First-principles data

With DSH, we obtain for Ca3Al2As4 [C2/c] a theoretical minimum direct band gap of 1.893 eV.

With N12-SX, we obtain for ZnCd2S3 [P-3m1] a theoretical minimum direct band gap of 1.580 eV.

Calculations on MgCd2ZnSe4 [R3m] with DFT-r2SCAN yield a theoretical minimum direct band gap of 1.428 eV.

With HISS, we obtain for Al7As4Sb3 [R3m] a theoretical minimum direct band gap of 1.651 eV and a hole effective mass mh* harmonically averaged over directions of 0.302 mₑ.

With DFT-HSE06, we obtain for Ge3N2O3 [Cmcm] (on the lattice of Ti3N2O3) a theoretical minimum direct band gap of 2.634 eV.

With DFT (LDA), we obtain for Hf2SnS3Se3 [P3m1] (+1.5% biaxial strain in the (0001) plane) (remark: doubtful: the gap is so narrow that the bands may be crossed or inverted) a theoretical minimum direct band gap of 1.139 eV.

With r2SCANh, we obtain for Sr2AsCl [R-3m] (+3% biaxial strain in (0001), no Poisson relaxation) a theoretical minimum direct band gap of 2.188 eV.

Calculations on Cu3VSe3Te [R3m] (at the lattice parameters of Cu3VS3Te) with DFT-HSE06 yield a theoretical minimum direct band gap of 1.810 eV.

With HSE06+D3, we obtain for 1T-platinum disulfide (sheared by +3.38% between the [1-100] and [0001] axes) a theoretical minimum direct band gap of 1.631 eV, an elastic strain energy of 1.175 meV/atom and a τ_shear of 0.600 GPa.

With DSH, we obtain for In2GeI4 [C2/m] (at the lattice parameters of In2SnI4) a theoretical minimum direct band gap of 2.600 eV.

With GW (G0W0@PBEsol), we obtain for gamma-H2CdO2 a theoretical minimum direct band gap of 3.449 eV.

With DFT-HSE06, we obtain for InAlPAs [Cc] a theoretical minimum direct band gap of 2.067 eV.

Calculations on AgAlTe2 [I-42d] (at 8 GPa) with DFT-HSE06 yield a theoretical minimum direct band gap of 2.341 eV. When AgAlTe2 (I-42d) at ambient pressure is measured, the band gap is 2.3 eV.

Calculations on CaNiC2 [Amm2] with HSE03 (remark: doubtful) yield a theoretical minimum direct band gap of 0.794 eV.

Calculations on In3AlP3Bi [Cm] with HISS yield a theoretical minimum direct band gap of 0.522 eV and a hole effective mass mh* harmonically averaged over directions of 0.138 mₑ.

Calculations on Ga3AlP2As2 [R3m] (+1% biaxial strain parallel to (11-20)) with DFT (LDA) yield a theoretical minimum direct band gap of 0.928 eV.

With DFT-HSE06, we obtain for Rb2CuAuC4 [Pmmm] (at 1 GPa) a theoretical minimum direct band gap of 2.948 eV.

Calculations on Ga5NP4 [I-4] (at the lattice parameters of Al5NP4) with DFT-HSE06 yield a theoretical minimum direct band gap of 2.413 eV.

Calculations on Cs2Cd2SnTe4 [C2/m] (under uniaxial strain of -3% in the [100] direction, other dimensions fixed) with DFT (LDA) yield a theoretical minimum direct band gap of 1.397 eV.

With DFT-PBEsol, we obtain for CdZnSnO4 [Imma] a theoretical minimum direct band gap of 0.475 eV.

With rVV10, we obtain for FeC4O4 [Ibam] (on the lattice of RuC4O4) a theoretical minimum direct band gap of 1.545 eV.

With DFT (LDA), we obtain for GeSi2 [I41/amd] a theoretical minimum direct band gap of 0.375 eV.

With r2SCANh, we obtain for B3P2Sb [Imm2] (at 2 GPa) a theoretical minimum direct band gap of 1.467 eV.

With DFT-HSE06, we obtain for CsRbTe [P4/nmm] (+1.5% biaxial strain in the (001) plane) a theoretical minimum direct band gap of 2.612 eV.